Calculated properties

InGaSe2, two-dimensional (2D) nanosheet by PBEsol (remark: doubtful) => electron affinity χ 4.50 eV
TaNbS8 (P422) by PBEsol => lowest optical-branch frequency at the BZ center (negative for an imaginary mode) 147.0 cm⁻¹
hexagonal VTaSe4 (P-6m2, hexagonal), AFM, alternating (0001) planes by vdW-DF-cx (remark: doubtful: it includes the strain energy of another functional's geometry) => energy relative to the ferromagnetically initialized configuration 3.86 meV per V atom
hexagonal BaVS3 (P6_3/mmc, hexagonal) by r²SCAN+D3(BJ)-ATM => magnetic moment per atom 0.18 μB/atom
orthorhombic Cs2LiVS4 (Fddd, orthorhombic), -1.2% axial strain in the [010] direction by GLLB-SC => electron effective mass m* 1.77 m₀
monoclinic Ge2Sb2S5 (Cm, monoclinic), -1% (001) biaxial strain by r²SCAN => lattice parameter a 12.16 Å, lattice constant b 5.422 Å, c-axis length 8.574 Å, volumetric mass density 4.290 g/cm3, average nearest-neighbor distance 2.490 Å, minimum distance from S to its nearest neighbors 2.392 Å
tetragonal ZrO2 (P4_2/nmc, tetragonal) by PBE => static εr 92.2 [expt.: static permittivity 26 (tetragonal, ceramic, 298 K, at 100 kHz)]
orthorhombic ScNbPb2F6 (Amm2, orthorhombic) by rVV10 => E_form -2.45 eV per atom
orthorhombic V2S5 (Cmmm, orthorhombic), relaxed from Cmmm by PBE => DOS within ~0.2 eV of EF 0.517 states/eV per atom, DOS spin polarization near EF 14.59 %, highest spin magnetic moment among all atomic sites 0.634 μ_B
trigonal NbSn2S6 (P-3m1, trigonal) by rVV10 (remark: without LO-TO splitting) => highest Γ-point phonon frequency 349 cm⁻¹
rhombohedral InBPAs (R3m, rhombohedral) by PBEsol => bulk modulus B0 83 GPa
rhombohedral CdHgZn2Te4 (R3m, rhombohedral), biaxially strained by +2.25% in the (0001) plane, cell otherwise fixed by Stillinger-Weber (force field) => ΔE vs. the undeformed cell 11.26 meV per atom, avg. in-plane stress (+ = tension) 2.490 GPa
tetragonal LiCuIn2Se4 (I-4, tetragonal), biaxially strained by -1.5% in the (001) plane, cell otherwise fixed by PBEsol => hole effective mass (harmonic mean over directions) 0.213 m₀, ΔE vs. the undeformed cell 4.086 meV per atom, avg. in-plane stress (+ = tension) -1.592 GPa
tetragonal RbKCd2F6 (P4/mmm, tetragonal) by HSE06@PBE => calculated band-gap energy 5.04 eV
L10 PdFe (P4/mmm) by r²SCAN+rVV10 => DOS within ~0.2 eV of EF 0.621 states/eV per atom, ⟨vF⟩ 5.253 10⁵ m/s, DOS spin polarization near EF -59.84 %, highest spin magnetic moment among all atomic sites 3.235 μ_B [expt.: ordered moment 3.01 μB (for Fe, extrapolated from room temperature to 0 K, by neutron diffraction)]
orthorhombic FeSbAs (Pmn2_1, orthorhombic) by PET-OMAD-S (machine-learned potential) => lowest optical-branch frequency at the BZ center (negative for an imaginary mode) 93.49 cm⁻¹
rhombohedral LiTiO2 (R3m, rhombohedral) by PBE => atomic volume 9.5 Å³/atom
monoclinic Co3Fe (C2/m, monoclinic), biaxially strained by +2.4% in the (001) plane, cell otherwise fixed by MEAM (force field) => ΔE vs. the undeformed cell 17.99 meV per atom, avg. in-plane stress (+ = tension) 9.773 GPa
wurtzite CdS, biaxially strained by +1.5% in the (0001) plane, cell otherwise fixed by PBE => calculated minimum direct band gap 1.015 eV [expt.: unstrained CdS (P63mc): band gap 2.4 eV (bulk)]
CuGaAl (Fmmm) by PBEsol => atomic volume 14.7 Å³/atom
tetragonal Sr2TiRuO6 (P4/mmm, tetragonal), under 4.5 GPa by LDA => magnetic moment per atom 0.05 μB/atom
rhombohedral TiW2Se6 (R-3, rhombohedral) by LDA => DOS within ~0.2 eV of EF 0.410 states/eV per atom
In2PBr, sheet, +2.4% biaxial strain in its plane by HSE06@PBE => calculated minimum direct band gap 1.272 eV
monoclinic InGa2N3 (Cm, monoclinic), -1% (001) biaxial strain by PBEsol => atomic volume 12.5 Å³/atom